{"compound": "orthorhombic Y₃Rh intermetallic", "space_group": "No. 62", "method": "r²SCAN", "cell volume per atom [A^3/atom]": 27.3}
{"compound": "Ag2CdSiSe2S2", "space_group": "C2", "method": "r²SCAN", "cell volume per atom [A^3/atom]": 23.9}
{"compound": "hexagonal La₂₃NbAl₇₂ intermetallic", "space_group": "No. 187", "system": "no spin", "method": "r²SCAN", "cell volume per atom [A^3/atom]": 22.1}
{"compound": "cubic zirconium silicide (ZrSi)", "space_group": "No. 225", "method": "r²SCAN", "cell volume per atom [A^3/atom]": 19.7, "measured": "ZrSi (Cmcm): volume 17.49 Å³/atom (diffraction)"}
{"compound": "monoclinic titanium niobium carbide (Ti₃Nb₂C₄)", "space_group": "No. 12", "method": "r²SCAN", "cell volume per atom [A^3/atom]": 11.8}
{"compound": "Tl2MoF5", "space_group": "C2/c", "method": "r2SCAN+U", "cell volume per atom [A^3/atom]": 18.1}
{"compound": "BaBi2O6", "space_group": "P-31m", "method": "GGA-PBEsol", "cell volume per atom [A^3/atom]": 17.3}
{"compound": "orthorhombic SnMnSb₂O₈", "space_group": "No. 65", "method": "r²SCAN", "cell volume per atom [A^3/atom]": 11.9}
{"compound": "orthorhombic Ba₂OI₂", "space_group": "No. 72", "method": "HSE", "cell volume per atom [A^3/atom]": 36.7}
{"compound": "triclinic SnFeMg₁₄Si₈O₃₂", "space_group": "No. 2", "method": "r2SCANh", "cell volume per atom [A^3/atom]": 10.6}
{"compound": "rhombohedral titanium vanadium carbide (TiV₂C₂)", "space_group": "No. 166", "method": "r²SCAN", "cell volume per atom [A^3/atom]": 10.6}
{"compound": "orthorhombic ordered PbZr₀.₄Ti₀.₆O₃", "space_group": "No. 25", "method": "r²SCAN", "cell volume per atom [A^3/atom]": 13.7}
{"compound": "rhombohedral barium strontium zinc oxide (Ba₂₄Sr₇ZnO₃₂)", "space_group": "No. 160", "method": "r2SCAN0", "cell volume per atom [A^3/atom]": 20.1}
{"compound": "Ba4SbAsO", "space_group": "I4mm", "method": "r2SCAN+rVV10", "cell volume per atom [A^3/atom]": 34.5}
{"compound": "cubic Y₂O₃", "space_group": "No. 206", "method": "r2SCAN+U+rVV10", "cell volume per atom [A^3/atom]": 14.8, "measured": "volume 14.89 Å³/atom (diffraction)"}
{"compound": "WTeO6", "space_group": "P21/c", "method": "r2SCAN+rVV10", "cell volume per atom [A^3/atom]": 12.1}
{"compound": "K5ScO4", "space_group": "Pmmn", "method": "r²SCAN", "cell volume per atom [A^3/atom]": 20.7}
{"compound": "orthorhombic titanium tantalum boride (TiTa₄B₆)", "space_group": "No. 65", "method": "r²SCAN", "cell volume per atom [A^3/atom]": 10.5}
{"compound": "monoclinic Bi₃Y₁₂AsO₂₈", "space_group": "No. 12", "method": "r2SCANh", "cell volume per atom [A^3/atom]": 13.3}
{"compound": "chalcopyrite CuTlTe₂", "method": "r2SCAN+rVV10", "cell volume per atom [A^3/atom]": 30.8}
{"compound": "Ba7Nb4MoO20", "space_group": "P-3m1", "method": "HSE", "cell volume per atom [A^3/atom]": 15.4}
{"compound": "Sc6CoNi2", "space_group": "I4/mcm", "method": "r²SCAN", "cell volume per atom [A^3/atom]": 18.9}
{"compound": "orthorhombic lithium gold sulfide (Li₃AuS₂)", "space_group": "No. 72", "method": "r2SCAN+rVV10", "cell volume per atom [A^3/atom]": 16.8, "measured": "volume 17.04 Å³/atom (153 K, diffraction)"}
{"compound": "Hf2InN", "space_group": "P63/mmc", "method": "HSE", "cell volume per atom [A^3/atom]": 16.8}